| Compound | Space group | Case | Functional | Remark | Calculated electronic band gap [eV] | lab value |
|---|---|---|---|---|---|---|
| Pb2CdBeSe4 | P3m1 | - | PBE0 | - | 1.81 | - |
| CdSbO₂F | P2₁/m, No. 11 | [010] axis strained uniaxially by -1% | HSEsol | - | 2.99 | - |
| ordered CdS₀.₂₅Se₀.₅Te₀.₂₅ | P-4m2, No. 115 | [001] axis strained uniaxially by +0.5% | PBE0-1/3 | - | 2.58 | - |
| Fe₇Co₃PdNi₃ | P4mm, No. 99 | +5.4% shear deformation between [001] and [100] | BEEF-vdW | - | 0.00 | - |
| BaCu2Al | R-3m | - | HSE12s | - | 0.00 | - |
| Li₂CdTe₂ | P2₁/m, No. 11 | P = 0.5 GPa | HSE | - | 1.35 | - |
| Fr₂TeCl₆ | Fm-3m, No. 225 | - | CAM-B3LYP | - | 6.19 | - |
| AuIn₂ | Fm-3m, No. 225 | (110) biaxial strain, ε = +3% | GGA-PBEsol | - | 0.00 | unstrained AuIn2 (Fm-3m): band gap = 0 eV (a metal, no gap) |
| InGa₅Te₃Se₃ | Cm, No. 8 | +1% biaxial (001) strain at constant perpendicular cell length | HSE06+D3(BJ) | - | 1.65 | - |
| LaCrH6 | R-3m | - | WC | not the ground state | 0.52 | - |
| C₂H₆N₁₀O₂ | P-1, No. 2 | - | evGW0@r²SCAN | - | 6.35 | - |
| TiPt₂S₅Se | Cm, No. 8 | [100] axis strained uniaxially by +0.75% | HSE06+D3(BJ) | - | 1.36 | - |